DFT results

Within PBEsol+D3(BJ), a (001)-oriented LiBeAs surface in P4/nmm, tetragonal (6.1 Å thin film) is found to have an ionization energy of 3.22 eV.
a (11-20)-oriented ordered Cs0.5K0.5Br surface in R-3m, rhombohedral (9.9 Å thin film) was studied in HSE06@PBE, where its ionization energy equals 6.33 eV.
a (11-20)-oriented ordered Mg0.5Zn0.5O surface in R-3m, rhombohedral (7.5 Å thin film) was studied in GGA-PBEsol, where its ionization energy equals 4.71 eV.
a (110)-oriented zinc selenide surface (8.0 Å thin film) was studied in GGA-PBE, where its ionization energy equals 5.58 eV. Experiment gives the (110) surface of ZnSe (F-43m) an ionisation energy of 6.82 eV ((110) face).
Within HSE06@PBE, a (110)-oriented cubic boron arsenide surface in F-43m, cubic (6.7 Å thin film) is found to have an ionization energy of 5.61 eV.
a (100)-oriented Al2BN3 surface in Cmc21, orthorhombic (8.9 Å thin film) was studied in GGA-PBE, where its ionization energy equals 4.90 eV.
A two-dimensional (2D) nanosheet of phosphorus (+0.8% in-plane biaxial strain) was studied in GGA-PBE, where its ionization energy equals 5.07 eV.
A (0001)-cut slab of silica (thickness of about 7 Å, with substitution of the outermost O by Se) was studied in PBEsol+D3(BJ), where its ionization energy equals 6.28 eV.
Within GGA-PBEsol, a two-dimensional (2D) nanosheet of tungsten disulfide is found to have an ionization energy of 5.73 eV.
Within WC, a (11-20)-oriented ordered Cs0.5Rb0.5F surface in R-3m, rhombohedral (6.3 Å thin film) is found to have an ionization energy of 4.57 eV.
Within DFT-LDA, a (10-10)-oriented ZrSiC2 surface in P63mc, hexagonal (11.4 Å thin film) is found to have an ionization energy of 3.39 eV.
Within GGA-PBE, the (110) surface of zinc-blende SnC in F-43m (3.6 Å film, hydrogen-capped) is found to have an ionization energy of 4.91 eV.
A (100)-cut slab of PdPtS2 (~9 Å thick ({101} of the parent tetragonal lattice)) was studied in GGA-PBE, where its ionization energy equals 5.39 eV.
The (010) surface of GeSc2SeTe3 in Imm2 (8.7 Å film) was studied in GGA-PBEsol, where its ionization energy equals 4.49 eV.
Within GGA-PBE, a (010)-oriented ordered Ga0.6Al0.4P0.8As0.2 surface in Cm, monoclinic (7.8 Å thin film) is found to have an ionization energy of 5.34 eV.
a (11-20)-oriented GaAlNAs surface in P3m1, trigonal (5.3 Å thin film) was studied in PBEsol+D3, where its ionization energy equals 5.10 eV.
Within LAK, a (11-20)-oriented lithium indium telluride surface in P3m1, trigonal (9.0 Å thin film) is found to have an ionization energy of 5.78 eV.
Within GGA-PBEsol, a two-dimensional (2D) nanosheet of HfZr2Se6 in C2/m, monoclinic (1L) is found to have an ionization energy of 5.53 eV.
a (100)-oriented NbVO5 surface in Pmn21, orthorhombic (9.3 Å thin film) was studied in GGA-PBE, where its ionization energy equals 6.78 eV.
Within PBE0@PBE, a (100)-oriented TeSe5 surface in C2, monoclinic (21.0 Å thin film) is found to have an ionization energy of 6.06 eV.
Within GGA-PBE, a (11-20)-oriented ordered Mg0.25Cd0.25Zn0.5S surface in P3m1, trigonal (9.8 Å thin film) is found to have an ionization energy of 5.98 eV.
Within TPSS, the (010) surface of HfTiO4 in P21212 (5.1 Å film) is found to have an ionization energy of 6.74 eV.
Within rSCAN, a (11-20)-oriented 2H-germanium surface (d_slab = 10.0 Å, hydrogen termination) is found to have an ionization energy of 4.70 eV.
a (100)-oriented barium hydride surface in Pnma, orthorhombic (9.9 Å thin film) was studied in HSE06@PBE, where its ionization energy equals 5.44 eV.
Within GGA-PBEsol, a two-dimensional (2D) nanosheet of gold(I) bromide is found to have an ionization energy of 5.21 eV.
a (11-20)-oriented ordered In0.2Ga0.8P surface in R3m, rhombohedral (3.9 Å thin film) was studied in GGA-PBEsol, where its ionization energy equals 5.55 eV.
a (010)-oriented In2Al2N3As surface in Cm, monoclinic (3.5 Å thin film) was studied in DFT-LDA, where its ionization energy equals 5.52 eV.
a (100)-oriented ordered AlP0.5As0.5 surface in P-4m2, tetragonal (9.9 Å thin film) was studied in GGA-PBE, where its ionization energy equals 5.44 eV.
Within rSCAN, the (110) surface of zinc-blende CdS in F-43m (4.2 Å film) is found to have an ionization energy of 6.31 eV. When CdS (phase not stated) is measured, the ionisation energy is 6.7 eV (single crystal, (110) face, 1x1 surface).
A two-dimensional (2D) nanosheet of ordered Si1.5Ge0.5CO2 in C2, monoclinic (1L) was studied in DFT-LDA (remark: doubtful), where its ionization energy equals 6.90 eV.
a (100)-oriented ordered Ga0.8Al0.2P0.8As0.2 surface in Imm2, orthorhombic (7.8 Å thin film) was studied in GGA-PBEsol, where its ionization energy equals 5.31 eV.
Within GGA-PBEsol, a (100)-oriented Cd2MgSe3 surface in I-4m2, tetragonal (6.4 Å thin film) is found to have an ionization energy of 5.73 eV.